DFT results

formula  space group  system  theory  result  measured
B33 ZrNi  -  -  DFT (PBE)  lattice constant a 3.302 Å; lattice parameter b 9.988 Å; lattice parameter c 4.075 Å; D_calc 7.411 g/cm3; average nearest-neighbor distance 2.654 Å; shortest interatomic distance d_min 2.627 Å  a = 3.262, b = 9.972, c = 4.103 Å (orthorhombic Cmcm, 300 K, powder XRD, on the paper's own axes)
rhombohedral MgAl  R3̄m  -  DFT (PBE)  lattice constant a 3.031 Å; lattice parameter c 14.69 Å; D_calc 2.186 g/cm3; average nearest-neighbor distance 3.009 Å; shortest interatomic distance d_min 3.009 Å  -
orthorhombic nickel monogermanide  Pnma  -  DFT (PBE)  lattice constant a 5.393 Å; lattice parameter b 3.485 Å; lattice parameter c 5.842 Å; D_calc 7.944 g/cm3; average nearest-neighbor distance 2.353 Å; shortest interatomic distance d_min 2.353 Å  a = 5.381, b = 3.428, c = 5.811 Å (diffraction, on the paper's own axes)
tetragonal lead hafnium oxide  P4mm  -  DFT (PBE)  lattice constant a 4.146 Å; lattice parameter c 4.221 Å; D_calc 9.924 g/cm3; average nearest-neighbor distance 2.155 Å; mean shortest distance from Hf to any other atom 1.998 Å  -
rhombohedral GeBi₂Te₄  R3̄m  point defect Sb_Ge, 1 in 4  rev-vdW-DF2  lattice constant a 4.407 Å; lattice parameter c 41.02 Å; avg. dopant–NN distance (6 neighbors) 3.104 Å; relative change in mean atomic volume 1.124 %  -
rhombohedral ordered In₀.₅Ga₀.₅Se  R3m  -  PBE+D3(BJ)  lattice constant a 3.896 Å; lattice parameter c 24.38 Å; D_calc 5.322 g/cm3; average nearest-neighbor distance 2.571 Å; average interlayer spacing 8.128 Å  -
HfSeTe  -  freestanding sheet  DFT (PBEsol)  lattice constant a 3.791 Å; thickness excluding van der Waals radii 3.342 Å  -
rhombohedral HfNbCN  R3m  -  DFT (PBE)  lattice constant a 3.194 Å; lattice parameter c 15.74 Å; D_calc 10.66 g/cm3; average nearest-neighbor distance 2.246 Å; shortest interatomic distance d_min 2.221 Å  -
hexagonal CsScCl₃  P6₃/mmc  -  DFT (PBE)  lattice constant a 7.645 Å; lattice parameter c 5.995 Å  a = 7.35, c = 6.045 Å (2H hexagonal perovskite (CsNiCl3 type))
ScInAlAs3  P3m1  -  DFT (PBEsol)  lattice constant a 3.850 Å; lattice parameter c 9.475 Å  -
Ta3Ge5Si  C2  Hf substituting for Ta (next to 7 Ge and 3 Si), 1 in 9  DFT (r2SCAN)  lattice constant a 4.959 Å; lattice parameter b 8.575 Å; lattice parameter c 6.736 Å; avg. dopant–NN distance (10 neighbors) 2.807 Å; relative change in mean atomic volume 0.881 %  -
tetragonal perovskite lead(II) titanate  -  point defect Ba_Pb, 1 in 6  DFT (PBEsol)  lattice constant a 3.887 Å; avg. dopant–NN distance (8 neighbors) 2.751 Å  -
orthorhombic Sr₃Fe₂O₅  Immm  -  DFT (PBEsol)  lattice constant a 3.547 Å; lattice parameter b 3.785 Å; lattice parameter c 20.02 Å; D_calc 5.616 g/cm3; average nearest-neighbor distance 2.088 Å; shortest interatomic distance d_min 1.888 Å  a = 3.517, b = 3.954, c = 20.917 Å (synchrotron powder X-ray diffraction, on the paper's own axes)
Ta2NbC3  P-3m1  -  DFT (r2SCAN)  lattice constant a 3.160 Å; lattice parameter c 7.740 Å  -
zircon-type BTaO₄  -  point defect Cd_B, 1 in 6  DFT (PBEsol)  lattice constant a 6.275 Å; lattice parameter c 5.642 Å; avg. dopant–NN distance (4 neighbors) 2.059 Å; relative change in mean atomic volume 4.369 %  -
monoclinic Mg₅ZnO₆  C2/m  point defect F_O (next to 5 Mg and 1 Zn), 1 in 12  DFT (PBE)  lattice constant a 15.86 Å; lattice parameter b 3.051 Å; lattice parameter c 5.282 Å; avg. dopant–NN distance (6 neighbors) 2.253 Å; relative change in mean atomic volume 3.814 %  -
monoclinic ordered TiGe₀.₂₅Si₁.₇₅  C2  -  DFT (PBEsol)  lattice constant a 8.542 Å; lattice parameter b 8.239 Å; lattice parameter c 4.792 Å  -
cubic Sc₃MgC  Pm3̄m  -  DFT (PBEsol)  lattice constant a 4.573 Å; D_calc 2.972 g/cm3; average nearest-neighbor distance 2.476 Å; average distance from Mg to its 12 nearest neighbors 3.234 Å  -
CaAgP  P-62m  -  DFT (r2SCAN)  lattice constant a 7.030 Å; lattice parameter c 4.184 Å; D_calc 4.977 g/cm3; average nearest-neighbor distance 2.757 Å; average distance from P to its 9 nearest neighbors 2.850 Å  a = 7.045, c = 4.174 Å (powder, Guinier X-ray diffraction)
SnGe4Si7  P1  As substituting for Ge (site 1 of 4), 1 in 8  DFT (r2SCAN)  lattice constant a 3.944 Å; lattice parameter b 6.887 Å; lattice parameter c 10.46 Å; avg. dopant–NN distance (4 neighbors) 2.511 Å; relative change in mean atomic volume -0.323 %  -
orthorhombic ordered Ge₀.₅Si₀.₅O₂  C222₁  -  DFT (PBEsol)  lattice constant a 7.072 Å; lattice parameter b 7.077 Å; lattice parameter c 7.011 Å  -
β-gallium monosulfide  -  under +0.8% of biaxial strain in the (0001) plane  PBE+D3(BJ)  lattice constant a 3.617 Å; lattice parameter c 15.43 Å  unstrained GaS (P63/mmc): a = 3.585, c = 15.5 Å (diffraction)
TiSiO4  Cmmm  -  DFT-LDA  lattice constant a 6.194 Å; lattice parameter b 6.242 Å; lattice parameter c 2.770 Å  -
monoclinic AlGa₂As₃  Cm  -  DFT (PBEsol)  lattice constant a 6.938 Å; lattice parameter b 12.02 Å; lattice parameter c 4.006 Å; D_calc 4.763 g/cm3; average nearest-neighbor distance 2.451 Å; average distance from Al to its 4 nearest neighbors 2.455 Å  -
GeSi7  P3m1  Bi substituting for Ge, 1 in 4  DFT (r2SCAN)  lattice constant a 3.889 Å; lattice parameter c 12.71 Å; avg. dopant–NN distance (4 neighbors) 2.620 Å; relative change in mean atomic volume 1.997 %  -
monoclinic Ca₄PAsI₂  C2/m  -  DFT (PBE)  lattice constant a 15.20 Å; lattice parameter b 4.355 Å; lattice parameter c 7.548 Å; D_calc 3.504 g/cm3; average nearest-neighbor distance 3.003 Å; conventional-cell β 99.53 °  -
In3PAsSb  P3m1  S substituting for As (site 2 of 2), 25% S  DFT (PBEsol)  lattice constant a 4.391 Å; lattice parameter c 21.13 Å; avg. dopant–NN distance (4 neighbors) 2.627 Å; relative change in mean atomic volume 0.268 %  -
HfTi3  P4/mmm  -  DFT (PBE)  lattice constant a 3.002 Å; lattice parameter c 8.296 Å  -
rhombohedral ordered Cd₀.₄Hg₀.₂Zn₀.₄S  R3m  point defect Cu_Zn (site 2 of 2), 1 in 8  DFT (r2SCAN)  lattice constant a 4.004 Å; lattice parameter c 49.64 Å; avg. dopant–NN distance (4 neighbors) 2.355 Å; relative change in mean atomic volume -0.522 %  -
Mn3Ge  P63/mmc  Al substituting for Ge, 1 in 6  DFT (PBE)  lattice constant a 5.166 Å; lattice parameter c 4.174 Å; avg. dopant–NN distance (12 neighbors) 2.593 Å; relative change in mean atomic volume 0.247 %  -
C49-titanium disilicide  -  -  DFT (PBEsol)  lattice constant a 3.517 Å; lattice parameter b 13.35 Å; lattice parameter c 3.556 Å  TiSi2 (Cmcm): a = 3.55, b = 13.49, c = 3.55 Å (film, X-ray diffraction, on the paper's own axes)
trigonal ScGe₂SbTe₅  P3m1  point defect Br_Te (next to 3 Sc), 1 in 20  rVV10  lattice constant a 4.276 Å; lattice parameter c 17.39 Å; avg. dopant–NN distance (3 neighbors) 2.877 Å; relative change in mean atomic volume 0.255 %  -